Within hybrid DFT (HSE06), Li4TcO4 (#2) is found to have a calculated E_g of 3.21 eV.
Ba2SrTi3O9 (Cmm2) was studied in hybrid DFT (HSE06), where its calculated E_g equals 3.32 eV.
RbO3 (#14) was studied in hybrid DFT (HSE06), where its calculated E_g equals 3.27 eV.
Within hybrid DFT (HSE06), LaY2ScSe6 (#146) is found to have a calculated E_g of 2.72 eV.
GeSiF6 (Fmmm) was studied in hybrid DFT (HSE06), where its calculated E_g equals 5.93 eV.
Lu2CdS4 (#227) was studied in hybrid DFT (HSE06), where its calculated E_g equals 2.14 eV. In experiments on it, the band gap is 2.5 eV (powder, 300 K, optical).
Within DFT (r2SCAN), MnFe3 (#187) is found to have a calculated E_g of 0.00 eV.
KS2 (I-42d) was studied in r2SCAN+rVV10, where its calculated E_g equals 2.28 eV.
Within DFT (r2SCAN), Zr4InC2Te (#187) is found to have a calculated E_g of 0.00 eV.
Ca2YbCu2O4Cl2 (I4/mmm) was studied in hybrid DFT (HSE06), where its calculated E_g equals 0.00 eV.
Y2TiRuSi2 (#115) was studied in DFT (r2SCAN), where its calculated E_g equals 0.00 eV.
Within hybrid DFT (HSE06), Ag2ZnScF7 (#44) is found to have a calculated E_g of 3.97 eV.
In6WO12 (#148) was studied in hybrid DFT (HSE06), where its calculated E_g equals 3.70 eV.
Within hybrid DFT (HSE06), In2F3 (#12) is found to have a calculated E_g of 1.72 eV.
Pd2Au3In3 (#189) was studied in hybrid DFT (HSE06), where its calculated E_g equals 0.00 eV.
MoO(PO4) (#85) was studied in GW (G0W0@r2SCAN), where its calculated E_g equals 2.95 eV.